Calculated properties

| compound | symmetry | case | theory | volume [Å³/atom] | measured |
|---|---|---|---|---|---|
| RuPdNi2Si2Ge2 | Pm | - | DFT-PBEsol | 13.5 | - |
| Na2O | Pn-3m | - | PET-OMAD-S (machine-learned potential) | 20.8 | Na2O (Fm-3m): volume 14.25 Å³/atom (diffraction) |
| TaVCSi | R3m | - | DFT-PBE | 13.0 | - |
| Ti3GeO8 | Cmmm | +1.2% biaxial strain in the (010) plane | MACE-MPA-0 (machine-learned potential) | 10.6 | - |
| Y2Ni12P7 | P-6 | - | DFT-PBE | 12.4 | - |
| ordered Hg0.5Zn0.5S | R3m | -1.6% biaxial strain in the (11-20) plane | DFT-PBE | 23.1 | - |
| ordered Mg0.75Zn0.25O | Cmmm | +2.4% biaxial strain in the (001) plane | rigid-ion Morse (force field) | 9.7 | - |
| Al4NPSb2 | R3m | at 2 GPa | DFT-PBE | 21.9 | - |
| TiTaSiGe | Pmm2 | -1.6% biaxial strain in the (010) plane | DFT-PBEsol | 15.2 | - |
| Ge5C3 | Pmm2 | - | DFT-PBEsol | 14.1 | - |
| alpha-zirconium | P6_3/mmc | - | DFT-PBE | 23.4 | volume 23.28 Å³/atom (diffraction) |
| zirconium tin sulfide ZrSnS4 | Cmmm | - | DFT-r2SCAN | 23.2 | - |
| Al2AsN | Cm | -1% biaxial strain in the (010) plane | DFT-r2SCAN | 15.4 | - |
| ZnMnSeS | P3m1 | +0.8% biaxial strain in the (0001) plane | MACE-MPA-0 (machine-learned potential) | 23.3 | - |
| Ti-Ni-Ga compound Ti6Ni7Ga16 | Fm-3m | - | DFT-PBE | 14.5 | - |
| ordered In0.5Al0.5N | P3m1 | - | DFT-PBEsol | 12.9 | - |